Computed values

Compound	Symmetry	System	Functional	Remark	Highest zone-center phonon frequency [cm⁻¹]	experiment
VNi2Al	Fm-3m	-	DFT-r2SCAN	without LO-TO splitting	340	-
RbCaAuS2	Cmme, No. 67	-	DFT-r2SCAN	without LO-TO splitting	348	-
In3NAs2	P3m1, No. 156	(10-10) plane strained biaxially by +2%, remaining dimensions unchanged	DFT-r2SCAN	without LO-TO splitting	476	-
Eu2Cu2SiGe	P-6m2	-	DFT-HSE06	doubtful: it relaxed to a cell whose proportions differ from the given one's by over 8%; without LO-TO splitting	281	-
AuBiS2	R-3m, No. 166	-	N12	without LO-TO splitting	385	-
Au2Ge2BiSb	Pm, No. 6	uniaxial [001] strain of -0.5%	DFT-PBEsol	without LO-TO splitting	160	-
palladosilicide (palladium silicide)	-	-	DFT-r2SCAN	without LO-TO splitting	357	-
Ba2Rh2Si3Ge3	C2, No. 5	-2.25% [001] uniaxial strain, lateral dimensions fixed	PET-OMAD-S (machine-learned potential)	without LO-TO splitting	356	-
Mg2Nb2O7	C2/m	-	PET-OMAD-S (machine-learned potential)	without LO-TO splitting	904	-
InB3P2Sb2	P3m1	-	DFT-HSE06	without LO-TO splitting	705	-
Cd2Hg2ZnTe5	R3m, No. 160	-	PET-OMat-S (machine-learned potential)	without LO-TO splitting	169	-
Cd4Hg2S4TeSe	P1, No. 1	-	Stillinger-Weber (force field)	without LO-TO splitting	363	-
Si6GeC5	P31m, No. 157	-	MACE-MPA-0 (machine-learned potential)	without LO-TO splitting	700	-
AgCu2	P63/mmc, No. 194	-	DFT-PBEsol	without LO-TO splitting	233	-
TiSi2-type RuAl2	-	(100) plane strained biaxially by +1%, remaining dimensions unchanged	DFT-PBEsol	without LO-TO splitting	457	-
SrGa2Se2Te2	Cccm, No. 66	-	DFT-r2SCAN	without LO-TO splitting	266	-
HfTiMoPt	P4mm, No. 99	-	MACE-MPA-0 (machine-learned potential)	without LO-TO splitting	203	-
AgLaO2	R-3m, No. 166	-	PET-MAD-S 1.6 (machine-learned potential)	without LO-TO splitting	564	-
B3 quicklime	-	-	DFT-r2SCAN	without LO-TO splitting	384	CaO (Fm-3m): highest zone-centre phonon = 311 cm⁻¹
digallium pentatelluride	I4/m, No. 87	-	PET-OMAD-S (machine-learned potential)	without LO-TO splitting	223	-
YInO3	Pnma	at 6 GPa	DFT-r2SCAN	without LO-TO splitting	654	YInO3 (P63cm) at ambient pressure: highest zone-centre phonon = 611 cm⁻¹ (powder, 295 K, Raman)
Hf2ZnCd	P4/mmm, No. 123	-	PET-MAD-S 1.6 (machine-learned potential)	doubtful: it relaxed to a cell whose proportions differ from the given one's by over 8%; without LO-TO splitting	184	-
GaCl2I	C2/m, No. 12	under an applied pressure of 3 GPa	optPBE-vdW	without LO-TO splitting	396	-
SnTaNbO6	Cm	-0.5% biaxial strain in the (001) plane	DFT-PBEsol	without LO-TO splitting	808	-